Calculated properties

AK13 predicts that Lu2InBiO6 [R3] has a mean electron effective mass of 1.07 electron masses.

PBEsol gives Ca2CrMoO8 [I-4m2] a volume of 14 Å³ per atom.

As measured, PdTe (P63/mmc) has a volume of 21.17 Å³/atom (diffraction). PBEsol gives PdTe [P42/mmc] a volume of 27 Å³ per atom.

PBEsol predicts that NaLi2Ta3O6 [Cm] has a static dielectric constant of 14.